OFR2 run on B7PSb6 in I-4m2, tetragonal (remark: doubtful: it includes the strain energy of another functional's geometry) finished: formation enthalpy = 0.25 eV/atom
HSE run on AgCuYCa in F-43m, cubic finished: average volume per atom = 23.4 Å^3/atom
r²SCAN run on Ga7P3As3Sb in R3m, rhombohedral finished: calculated VBM–CBM gap = 0.21 eV
r²SCAN run on In4CuP4Se in R3m, rhombohedral (remark: without LO-TO splitting) finished: top zone-centre optical mode = 328 cm⁻¹
LDA run on ZrSrO3 in R3c, rhombohedral, on the lattice of CaZrO3 finished: calculated VBM–CBM gap = 3.99 eV
GGA-PBEsol run on ZnLu2BaSe5 in I4/mcm, tetragonal finished: compression modulus = 62 GPa
r²SCAN run on Ta4CoSi in I422 finished: DOS within ~0.2 eV of E_F = 0.852 states/eV per atom
r²SCAN run on Ga2Ru4Sc5Hf in I4/mmm, tetragonal finished: average volume per atom = 17.2 Å^3/atom
LDA run on In2CdS4 in I-4, tetragonal finished: average volume per atom = 24.0 Å^3/atom [lab value: In2CdS4 (Fd-3m): volume 22.48 Å³/atom (diffraction)]
CHGNet 0.3.0 (machine-learned potential) run on ordered GaSb0.75P0.25 in P-43m, cubic finished: average volume per atom = 27.0 Å^3/atom
GGA-PBEsol run on ordered CdS0.75Se0.125Te0.125 in R3m, rhombohedral, -2% uniaxial strain along [0001] finished: lowest Γ-point phonon frequency excluding acoustic modes (imaginary reported as negative) = 16.49 cm⁻¹
HSE06+D3(BJ) run on BiTeI in P3m1, trigonal finished: calculated VBM–CBM gap = 1.58 eV [lab value: band gap 0.36 eV (trigonal polar layered, optical spectroscopy)]